crystal & space group & theory & result & lab value \\
\hline
EuMg$_{2}$NbN$_{4}$ & Fmm2, no. 42 & DFT-r2SCAN & largest atomic moment 6.14 μB; magnetisation 0.65 T; lead of parallel spins over the best other order 6 meV per magnetic atom & - \\
Ti$_{2}$O$_{3}$ (titanium sesquioxide) & C2/c, no. 15 & r2SCAN+U & largest atomic moment 0.62 μB; magnetisation 0.00 T; lead of parallel spins over the best other order -116.2 meV per magnetic atom & - \\
La$_{2}$NiTiO$_{6}$ & P2$_{1}$/m, no. 11 & DFT-PBE & largest atomic moment 1.46 μB; magnetisation 0.00 T; lead of parallel spins over the best other order -79 meV per magnetic atom & La2NiTiO6 (P21/c): ordered moment = 2.05 μB (for Ni, 1.5 K, neutron powder diffraction) \\
Gd$_{4}$Fe$_{9}$Co$_{5}$ & R-3m, no. 166 & DFT-r2SCAN & largest atomic moment 7.51 μB; magnetisation 0.00 T; size of the spin polarisation at Fermi level 43 %; lead of parallel spins over the best other order -122 meV per magnetic atom & - \\
GdB12 & Fm-3m & DFT-r2SCAN & largest atomic moment 6.96 μB; magnetisation 0.00 T; size of the spin polarisation at Fermi level 0.0 % & - \\
CrHS2 & R3m & DFT-PBE & largest atomic moment 2.58 μB; magnetisation 0.00 T; lead of parallel spins over the best other order -7.1 meV per magnetic atom & - \\
Co$_{2}$MnSe$_{4}$ & Fd-3m, no. 227 & r2SCAN+rVV10 & largest atomic moment 3.99 μB; magnetisation 0.00 T; lead of parallel spins over the best other order -63 meV per magnetic atom & - \\
Ca$_{4}$FeO$_{5}$ & C2/m, no. 12 & r2SCAN+U+rVV10 & largest atomic moment 3.48 μB; magnetisation 0.00 T; lead of parallel spins over the best other order -15 meV per magnetic atom & - \\